DFT results

| Crystal | Space group | System | expt. | Functional | Volume [Å³ per atom] |
|---|---|---|---|---|---|
| GeSi$_{9}$ | R3m, No. 160 | - | - | PBE | 21 |
| gallium monosulfide | P$\bar{6}$m2, No. 187 | (0001) in-plane biaxial strain of +3% | unstrained GaS (P63/mmc): volume = 21.57 Å³/atom (diffraction) | r²SCAN+D3(BJ) | 23 |
| cobalt metal | Fm$\bar{3}$m, No. 225 | - | volume = 11.13 Å³/atom (291 K, diffraction) | WC | 10 |
| NaBiTe$_{2}$ | I4$_{1}$/amd, No. 141 | - | - | MACE-MPA-0 (machine-learned potential) | 33 |
| Ge$_{3}$SiO$_{8}$ | R$\bar{3}$, No. 148 | - | - | PBEsol | 8 |
| WGe3O8 | C2 | - | - | PBE | 18 |
| GaAlN$_{2}$ | P3m1, No. 156 | - | - | PET-MAD-S 1.6 (machine-learned potential) | 11 |
| Ru$_{2}$Ni$_{2}$CuAl$_{5}$ | P2/m, No. 10 | uniaxially strained by -2.4% along [001] | - | PET-OMat-S (machine-learned potential) | 13 |
| hafnium zirconate | P4/mmm, No. 123 | - | - | CHGNet 0.3.0 (machine-learned potential) | 11 |
| GaCN$_{2}$ | P6$_{3}$/mmc, No. 194 | - | - | PET-OMAD-S (machine-learned potential) | 11 |
| Ga$_{7}$P$_{2}$As$_{5}$ | R3m, No. 160 | - | - | PBE | 23 |
| BiI3 | P-31m | - | BiI3 (R-3): volume = 42.23 Å³/atom (diffraction) | rev-vdW-DF2 | 44 |
| HfWO$_{5}$ | Pmn2$_{1}$, No. 31 | (100) in-plane biaxial strain of +1% | - | r²SCAN | 14 |
| Ba$_{3}$TiO$_{5}$ | I4/mcm, No. 140 | - | - | SevenNet-l3i5 (machine-learned potential) | 18 |
| Li$_{2}$AgF$_{4}$ | Cmmm, No. 65 | - | - | SevenNet-0 (machine-learned potential) | 13 |
| TlIn$_{2}$P$_{3}$ | P3m1, No. 156 | uniaxially strained by +1.5% along [1$\bar{1}$00] | - | PBEsol | 26 |
| BaZrNi$_{10}$ | P6/mmm, No. 191 | (0001) in-plane biaxial strain of -1% | - | CHGNet 0.3.0 (machine-learned potential) | 14 |
| Cu$_{2}$SeTe | P$\bar{6}$m2, No. 187 | uniaxially strained by -1.6% along [0001] | - | PBEsol | 18 |
| Eu3ReB7 | Cmcm | - | - | PBE+U | 13 |
| Fe$_{2}$PtNi$_{2}$ | I4mm, No. 107 | - | - | PET-OMat-S (machine-learned potential) | 12 |
| YNi$_{2}$P$_{2}$ | I4/mmm, No. 139 | - | - | PBEsol | 14 |
| beta-cristobalite silicon(IV) oxide | Fd$\bar{3}$m, No. 227 | - | volume = 15.04 Å³/atom (diffraction) | PBE | 18 |
| TiWCN | R3m, No. 160 | - | - | r²SCAN | 10 |
| Y$_{2}$Sc$_{2}$AlIn$_{3}$N$_{8}$ | P2, No. 3 | uniaxially strained by -1.5% along [001] | - | PBE | 13 |